Computed values

Q: What does DD-RSH-CAM with spin-orbit coupling give for the bismuth gold iodide BiAu3I6 (P312)?
A: The computed band gap is 2.24 eV.

Task: estimate the HSE result for the silver chromium oxide Ag2CrO4 (Fd-3m).
Answer: computed band gap 2.49 eV
When Ag2CrO4 (orthorhombic, Pnma) is measured, the band gap is 1.69 eV (powder, 300 K, UV-vis diffuse reflectance).

Q: What does r²SCAN give for the vanadium gold carbide V3AuC (Pm-3m)?
A: The computed band gap is 0.00 eV.

Q: What does HSE give for the silver mercury gallium selenide AgHg2GaSe4 (I-42m)?
A: The computed band gap is 0.60 eV.

Task: estimate the HSEsol result for the silver magnesium indium telluride AgMg2InTe4 (P-42m).
Answer: computed band gap 1.50 eV

Q: What does DD-r2SCANH with spin-orbit coupling give for KBrF2 (P4/mmm)?
A: The computed band gap is 5.50 eV.

Q: What does r²SCAN give for Ta2V3Fe (P63/mmc)?
A: The computed band gap is 0.00 eV.

Task: estimate the HSEsol result for Ca2AsCl (R-3m).
Answer: computed band gap 2.03 eV

Task: estimate the r2SCAN+U result for the lithium nickel ruthenium oxide Li2Ni3RuO8 (R-3).
Answer: computed band gap 0.64 eV

Q: What does HSE give for CsSb2S4 (P-1)?
A: The computed band gap is 1.92 eV.
Experiment gives it an optical gap of 2.05 eV (at an unstated temperature).

Task: estimate the r²SCAN result for Al9O3N7 (R3m).
Answer: computed band gap 4.13 eV

Q: What does HSE give for the calcium yttrium oxide CaY2O4 (Fd-3m)?
A: The computed band gap is 5.81 eV.

Q: What does HSE give for Na3TlAg2O6 (C2/m)?
A: The computed band gap is 1.84 eV.

Task: estimate the r2SCAN+rVV10 result for the silver copper sulfide AgCu3S5 (P-6m2).
Answer: computed band gap 0.00 eV

Task: estimate the an optimally tuned hybrid result for LiBeBO3 (P1).
Answer: computed band gap 10.27 eV

Q: What does HSE give for the sodium thulium scandium oxide Na2TmScO4 (R-3m) (remark: 4f levels left out)?
A: The computed band gap is 5.96 eV.

Task: estimate the r²SCAN result for the hafnium titanium silicide Hf2Ti3Si3 (P63/mcm).
Answer: computed band gap 0.00 eV

Q: What does r²SCAN give for Al3B2P5O20 (C2)?
A: The computed band gap is 6.90 eV.

Task: estimate the HSE result for GeCl2 (Pnma).
Answer: computed band gap 3.85 eV

Task: estimate the HSE result for α-Zr2N2S.
Answer: computed band gap 1.42 eV
When Zr2N2S (P63/mmc) is measured, the optical gap is 2.9 eV (film, nanostructure, 99 nm, ellipsometry).

Task: estimate the HSEsol result for SrMg2N2 (P-3m1).
Answer: computed band gap 3.03 eV

Q: What does r2SCANh give for spinel ZnIn2S4?
A: The computed band gap is 2.53 eV.
In experiments on it, the band gap is 2.4 eV (spinel, 80 K, photoluminescence and resonant Raman).

Task: estimate the HSE result for the sodium gold oxide Na2AuO (Pnnm).
Answer: computed band gap 1.74 eV

Task: estimate the evGW0 result for hexagonal Na3P (P63/mmc).
Answer: computed band gap 1.78 eV